According to PBE, ordered GeTe0.5S0.5 in Pmc21, No. 26 has a computed least direct gap of 0.88 eV.

According to PBE, DyPd2Sb in Fm-3m, No. 225 (remark: 4f levels left out) has a computed band gap of 0.00 eV.

At the HSE06 level, Mg2Al2SbN5 in P1 shows a computed least direct gap of 3.45 eV.

According to r²SCAN, NbSn13 in P2/m, No. 10 (remark: the magnetic order is undecided) has a magnetic moment of 0.03 μB/atom.

As measured, MnCO3 (trigonal, R-3c) has a formation enthalpy of -894 kJ/mol, or -1.85 eV/atom (298 K). According to r2SCAN+U, MnCO3 in P6322, No. 182 has a formation energy of -1.81 eV/atom.

At the r²SCAN level, ZnZrF6 in R-3, No. 148 shows a formation energy of -3.48 eV/atom.

According to r2SCAN+rVV10, K2NaGaAs2 in Ibam, No. 72 has a bulk modulus of 26 GPa.

In the lab, Cs3Sb2Br9 (P-3m1) shows an optical gap of 2.3 eV (trigonal). According to HSE06, Cs3Sb2Br9 in P-3m1, No. 164 has a computed least direct gap of 2.38 eV.

In the lab, Sr(OH)2·H2O (Pmc21) shows a formation enthalpy of -302.3 kcal/mol for Sr(OH)2(H2O) (298 K). At the r2SCAN+rVV10 level, Sr(OH)2·H2O in Pmc21 shows a formation energy of -1.61 eV/atom.

At the r²SCAN level, ZrPS in P4/nmm, No. 129 shows a volume of 17.0 Å³/atom.

According to PBE, Co2ZrIn in Fm-3m, No. 225 has a volume of 15.5 Å³/atom.

According to r²SCAN, HfMn6GaGe5 in P6mm has a formation energy of -0.25 eV/atom.

According to the Bethe-Salpeter equation (on r2SCAN's bands, from G0W0's gap), LiSiBO4 in I-4, No. 82 (gap: G0W0) has a computed photon energy of the first bright exciton (counted from G0W0's gap) of 9.52 eV.

According to r²SCAN, Li3CrH5 in P4/mbm has a magnetic moment of 0.00 μB/atom.

Experiment gives LiPtGa2 (Fm-3m) a volume of 13.87 Å³/atom (diffraction). According to PBE, LiPtGa2 in Fm-3m, No. 225 has a volume of 14.7 Å³/atom.

At the r2SCAN+rVV10 level, B3Se2S3I in P21/m, No. 11 shows a magnetic moment of 0.00 μB/atom.